Simulation summary

CaPbS$_{2}$ in R$\bar{3}$m by GW (G0W0 from PBE) -> calculated VBM–CBM gap 2.45 eV
tetragonal lead titanate by HSE -> calculated VBM–CBM gap 3.20 eV
BaSnP$_{2}$O$_{8}$ in P$\bar{3}$m1 by GGA-PBEsol -> calculated VBM–CBM gap 3.41 eV; vs observed: BaSnP2O8 (C2/m): optical gap = 3.65 eV (UV absorption edge, UV-Vis absorption)
MgZnO$_{2}$ in C2/m, under uniaxial strain of -3.6% in the [100] direction by HSE06@PBE -> calculated VBM–CBM gap 4.13 eV; vs observed: Mg0.5Zn0.5O (alloy): band gap = 4.5 eV (film)
LiBiSCl2 in Cmcm by PBE+D3(BJ) -> calculated VBM–CBM gap 2.42 eV
TeSe$_{3}$ in P4/mmm by r²SCAN -> calculated VBM–CBM gap 0.00 eV
Ti$_{3}$MoAl$_{8}$ in Amm2, under uniaxial strain of +1.5% in the [100] direction, other dimensions fixed by TPSS -> calculated VBM–CBM gap 0.00 eV
NaTi$_{2}$CAs in P4mm, fixed NaTi$_{2}$CP cell by HSE -> calculated VBM–CBM gap 0.00 eV
Ta$_{3}$CrN$_{4}$ in C2/m, 10 GPa by HSE -> calculated VBM–CBM gap 0.00 eV
rocksalt potassium chloride in Fm$\bar{3}$m, 2 GPa by HSE06@PBE -> calculated VBM–CBM gap 6.78 eV; vs observed: KCl (Fm-3m) at ambient pressure: band gap = 8.7 eV
Pb$_{2}$SSe in Amm2 by HSE06@PBE -> calculated VBM–CBM gap 1.17 eV; vs observed: PbS0.5Se0.5 (alloy, Fm-3m): band gap = 0.33 eV (300 K)
boron antimonide (BSb), atomically thin sheet by GGA-PBEsol -> calculated VBM–CBM gap 0.34 eV